Simulation summary

compound; symmetry; case; functional; remark; volume [Å³/atom]; lab value
Al2CuRh; P4/mmm, no. 123; +2% (001) biaxial strain; r²SCAN; -; 13; -
Sn3Zn2HgP6; P-4m2, no. 115; +2% (110) biaxial strain; PET-MAD-S 1.6 (machine-learned potential); -; 24; -
molybdenum (Mo); -; +0.75% (001) biaxial strain; PBE; -; 16; unstrained Mo (Im-3m): volume = 15.58 Å³/atom (diffraction)
HgCdTe2; P3m1, no. 156; P3m1 ordering, 25% unlike pairs; Stillinger-Weber (force field); -; 34; -
L12 Ru3Nb; -; 7.5 GPa; MACE-MPA-0 (machine-learned potential); -; 15; -
AsNbO4; Pnna; -; PBE; -; 14; -
Y2Sc2Al3N7; R-3m; +1.2% biaxial strain in the (0001) plane; PBE; -; 11; -
CoCuAl2; Cmme; -1.5% biaxial strain in the (001) plane; EAM (force field); doubtful: it relaxed to a cell whose proportions differ from the given one's by over 8%; 14; -
FePt3; P4/mmm; -1.6% uniaxial strain along [001]; PBEsol; -; 14; unstrained FePt3 (Pm-3m): volume = 14.42 Å³/atom (diffraction)
Ti7C3N4; R3m, no. 160; -; r²SCAN; -; 10; -
Ni8SiGe3; P-6m2, no. 187; -; PBE; -; 12; -
Al3LiNi12; P4/mmm, no. 123; -; PET-OMat-S (machine-learned potential); -; 11; -
elemental iron (Fe); I4/mmm, no. 139; -; PBE; -; 11; Fe (Im-3m): volume = 11.76 Å³/atom (298 K, diffraction)
W2NbTaS8; Pmm2, no. 25; -; LDA; -; 18; -
PbSiCSn; R3m, no. 160; 3 GPa; rev-vdW-DF2; -; 20; -
ZrHf; P-6m2, no. 187; -; PBEsol; -; 22; -